According to r2SCAN, CoSb3 [Im-3] has a unit-cell parameter a of 9.051 Å, a ρ_calc of 7.600 g/cm³ and an average nearest-neighbor distance of 2.525 Å. When CoSb3 (Im-3) is measured, a = 9.034 Å (skutterudite, powder X-ray diffraction reference card) and the density is 7.64 g/cm³ (skutterudite, 298 K, X-ray density).
According to PBEsol, InPO4 [P3121] (remark: doubtful) has a hole effective mass (harmonic mean over directions) of 3.712 m_e.
At the PBE+D3(BJ) level, hexagonal molybdenum rhenium selenide (MoReSe4) [P-6m2, #187] shows a volume per atom of 19.3 Å^3/atom.
At the PBE+D3(BJ) level, Mg2BiBr [R3m] shows a ρ_calc of 4.324 g/cm³, an average nearest-neighbor distance of 2.782 Å, a unit-cell parameter a of 4.797 Å, a unit-cell parameter c of 19.51 Å and a ⟨d⟩ from the Bi site to its 4 NNs of 2.765 Å.
According to mBJ, tetragonal cesium bismuth zirconium oxide (CsBiZr2O6) [P4/mmm, #123] has a calculated E_g of 3.04 eV.
At the PBE level, K2NiF4-type MnSr2O4 ((001) in-plane biaxial strain of -0.8%) shows a highest spin magnetic moment among all atomic sites of 2.571 μB, an E(ε) − E(0) of 1.485 meV/atom and a mean in-plane normal stress in the tension-positive convention of -2.097 GPa. In experiments on unstrained MnSr2O4 (K2NiF4 type, I4/mmm), the ordered moment is 2.42 μB (for Mn, along c, neutron diffraction).
At the r2SCAN level, CaB6 [Pm-3m] shows a shear modulus (VRH average) of 92.22 GPa, a Young's modulus (Voigt–Reuss–Hill average) of 230.6 GPa, a stiffness matrix element C11 of 449.8 GPa, a stiffness matrix element C12 of 6.20 GPa, a stiffness matrix element C44 of 46.42 GPa and an isotropic Poisson ratio (VRH) of 0.251. In the lab, it shows a Young's modulus of 451.11 GPa (293 K).
According to PBEsol, hexagonal scandium aluminum carbide (ScAl3C3) [P63/mmc, #194] has a softest optical mode frequency at q = 0 (negative if unstable) of 72.09 cm-1.
At the PBEsol level, rock-salt AgCl [Fm-3m, #225] (P21/m symmetry prior to optimization) shows a volume per atom of 20.4 Å^3/atom. Measurements on it find a volume of 21.33 Å³/atom (diffraction).
At the r2SCAN level, Ruddlesden-Popper ZrSr2O4 [I4/mmm, #139] (external pressure of 4 GPa) shows a calculated E_g of 3.82 eV.
At the WC level, OsC2 [Pmmn] (remark: doubtful: it includes the strain energy of another functional's geometry) shows a ΔH_f of 1.01 eV/atom.
At the AM05 level, orthorhombic Mg3PbS2Se2 [Cmmm, #65] shows a softest optical mode frequency at q = 0 (negative if unstable) of 68.01 cm-1.
According to PBE, rhombohedral ruthenium iron carbide (RuFe3C4) [R3, #146] (remark: doubtful: the gap is so narrow that the bands may be inverted) has a hole effective mass (harmonic mean over directions) of 1.526 m_e.
According to r2SCAN, LaLuAl2O6 [P21/c] has a ΔH_f of -3.41 eV/atom.
According to PBE, monoclinic lithium silver aluminum oxide (Li2AgAl3O6) [C2/m, #12] ((001) in-plane biaxial strain of -1.6%) has a volume per atom of 9.3 Å^3/atom.
According to TPSS, tetragonal BiPrSe2Cl2 [P4mm, #99] has a net spin moment of 0.33 Bohr magnetons per atom.
At the PBE level, orthorhombic ordered Mg0.5Zn0.5O [Pmmn, #59] shows a unit-cell parameter a of 3.039 Å, a unit-cell edge length b of 4.291 Å, a unit-cell parameter c of 12.15 Å, a ρ_calc of 5.103 g/cm³, an average nearest-neighbor distance of 2.132 Å and a shortest interatomic distance involving Zn of 2.145 Å.
At the LDA level, rhombohedral GeSi2C2 [R3m, #160] shows a volume per atom of 12.2 Å^3/atom.
According to revTPSS, orthorhombic ruthenium palladium cobalt silicide (RuPd2Co3Si3) [Amm2, #38] has a net spin moment of 0.35 Bohr magnetons per atom.
At the PET-OMAD-S (machine-learned potential) level, hexagonal ordered W0.25Mo0.75S2 [P-6m2, #187] (remark: doubtful: it includes the strain energy of another functional's geometry) shows a ΔH_f of -0.96 eV/atom.
According to MACE-MPA-0 (machine-learned potential), alpha-quartz SiO2 [P3221] has a volume per atom of 13.4 Å^3/atom. As measured, it has a volume of 13.03 Å³/atom (diffraction).
At the AM05 level, tetragonal InPS4 [I-4, #82] shows a hole effective mass (harmonic mean over directions) of 0.872 m_e.
According to AM05, hexagonal Ti-Al compound TiAl [P-6m2, #187] has a N(E) within ~0.2 eV of E_F of 1.253 states/eV per atom, an avg. Fermi velocity v_F of 2.976 10⁵ m/s, a highest spin magnetic moment among all atomic sites of 0.000 μB and a relative energy E_rel vs. the CuPt-type polymorph of -63.90 meV/atom.
At the HSE06@PBE level, rhombohedral ZrSiC2 [R3m, #160] shows a calculated minimum vertical band gap of 1.796 eV.